Computed values

ilmenite-type LiAsO3 (R-3) (+0.8% biaxial strain in the (0001) plane) was studied in GGA-PBEsol, where its lowest optical phonon at the zone centre (negative if imaginary) equals 198.3 cm⁻¹, its mean electronic relative permittivity equals 3.650, its long-wavelength refractive index (mean over directions) equals 1.911 and its birefringence (extraordinary less ordinary index) equals -0.238.
Within GGA-PBE, a two-dimensional crystal of SnZnSe2 (on the lattice of SnZnS2) (remark: doubtful) is found to have an ionization energy of 4.62 eV.
Within WC, tetragonal ordered Mg0.5Zn0.5Se (No. 123) is found to have an energy of formation of -0.82 eV/atom.
rhombohedral TaZrSi2 (No. 166) (on the lattice of TaNbSi2) was studied in r²SCAN, where its density of states at the Fermi level equals 0.537 states/eV per atom and its mean Fermi velocity equals 5.340 10⁵ m/s.
Within PET-OMAD-S+D3(BJ) (machine-learned potential), rhombohedral Sb2Se2Te (No. 166) (+3% biaxial strain in the (0001) plane, other dimensions held) is found to have an energy relative to the unstrained cell of 15.32 meV/atom and a mean in-plane stress, positive in tension of 2.895 GPa.
Within GGA-PBEsol, orthorhombic BeGeCTe (No. 24) (-1.5% biaxial strain in the (010) plane) is found to have a density of states within about 0.2 eV of the Fermi level of 0.131 states/eV per atom, an energy relative to the unstrained cell of 3.096 meV/atom and a mean in-plane stress, positive in tension of -1.933 GPa.
Within MACE-MPA-0 (machine-learned potential), tetragonal MgAg2SiS4 (No. 82) is found to have an energy of formation of -0.66 eV/atom.
Experiment gives unstrained MnS (F-43m) a volume of 21.95 Å³/atom (diffraction). Within r²SCAN, rhombohedral MnS (No. 166) (+1.6% uniaxial strain along [0001]) is found to have a volume of 17.3 Å³/atom.
Within GGA-PBEsol, MnB2ZrO6 (R-3) (remark: doubtful) is found to have a hole mass (harmonic mean over directions) of 1.644 m_e.
Within PET-MAD-S 1.6 (machine-learned potential), Hf2Ti3N5 (I4/mmm) is found to have a volume of 10.5 Å³/atom.
Within GGA-PBE, TiSi3O8 (C2) is found to have a volume of 17.6 Å³/atom.
orthorhombic TiVO4 (No. 30) was studied in MACE-MPA-0 (machine-learned potential) (remark: without LO-TO splitting), where its top optical phonon equals 715 cm-1.
monoclinic ordered Sc2Se0.5Te2.5 (No. 8) was studied in LDA, where its volume equals 26.2 Å³/atom.
monoclinic ordered Sn0.5Si0.5O2 (No. 5) was studied in mBJ, where its mean electron mass equals 0.91 m_e.
Within SevenNet-0 (machine-learned potential), ScYO3 (R-3) (on the lattice of ScInO3) is found to have a bulk modulus of 192 GPa.
Within GGA-PBE, monoclinic InAl2N3 (No. 8) (+1.6% biaxial strain in the (100) plane) is found to have a longest distance from Al to its first shell of neighbours of 1.997 Å and a strain normal to the (100) plane of -1.203 %.
tetragonal ZrAgZnC2 (No. 119) was studied in GGA-PBE, where its lowest optical phonon at the zone centre (negative if imaginary) equals 30.79 cm⁻¹.
orthorhombic TlCoTiO4 (No. 62) was studied in PBE+U, where its energy of formation equals -2.03 eV/atom.
In the lab, unstrained SrCu5 (P6/mmm) shows a volume of 16.21 Å³/atom (diffraction). CaCu5-type SrCu5 (-1% biaxial strain in the (0001) plane) was studied in PET-OMAD-S (machine-learned potential), where its volume equals 15.1 Å³/atom.
When BN (R3m) is measured, the formation enthalpy is -247.6 kJ/mol, or -1.283 eV/atom (r-BN (rhombohedral), 298 K, derived from measured w-BN to r-BN transformation enthalpy, transformation enthalpy calorimetry). Within MACE-MPA-0 (machine-learned potential), r-BN (R3m) (remark: doubtful: it includes the strain energy of another functional's geometry) is found to have an energy of formation of -1.34 eV/atom.
Within GGA-PBE, trigonal Ge2SbAuTe5 (No. 156) (+1% biaxial strain in the (0001) plane) is found to have a volume of 28.2 Å³/atom.
Within GGA-PBE, aktashite (Cu6Hg3As4S12) (+0.5% uniaxial strain along [0001]) (remark: doubtful: the gap is so narrow that the bands may be inverted) is found to have a hole mass (harmonic mean over directions) of 0.207 m_e.
trigonal Ni3Pd (No. 164) was studied in LDA, where its density of states within about 0.4 eV of the Fermi level equals 1.682 states/eV per atom, its spin polarisation near the Fermi level equals -59.14 % and its largest spin moment on one atom equals 0.795 μB.
orthorhombic Sb2BiClI2 (No. 26) was studied in r2SCAN+D3(BJ)-ATM (remark: doubtful: it includes the strain energy of another functional's geometry), where its energy of formation equals -0.36 eV/atom.
tetragonal OsTcO6 (No. 123) was studied in GGA-PBEsol, where its lattice constant a equals 5.278 Å, its lattice constant c equals 3.726 Å, its density equals 6.146 g/cm³, its mean distance to the nearest neighbour equals 1.864 Å, its shortest distance from Tc to its first shell of neighbours equals 1.863 Å and its longest distance from Tc to its first shell of neighbours equals 1.868 Å.
Within rVV10, trigonal GeIn2Sb2Te7 (No. 156) is found to have a volume of 32.3 Å³/atom.
Within r2SCAN+rVV10, cubic Ni3Zn (No. 221) (on the lattice of Ni3Si) is found to have a net moment of 0.34 μB/atom.
CoSi (P63/mmc) was studied in GGA-PBE, where its density of states at the Fermi level equals 0.847 states/eV per atom and its mean Fermi velocity equals 3.478 10⁵ m/s.
Within HSE, orthorhombic Ag2TaNbS6 (No. 26) is found to have a calculated smallest direct gap of 1.239 eV.
Within r²SCAN, monoclinic HfWTi2O8 (No. 8) (+1.5% uniaxial strain along [010]) is found to have a volume of 12.9 Å³/atom.
trigonal ordered TiSe0.25Te1.75 (No. 156) was studied in SevenNet-l3i5 (machine-learned potential) (remark: doubtful: it includes the strain energy of another functional's geometry), where its energy of formation equals -0.74 eV/atom.
Within PBE+D3(BJ), trigonal ordered ZrS0.2Se1.8 (No. 156) is found to have an energy of formation of -1.37 eV/atom.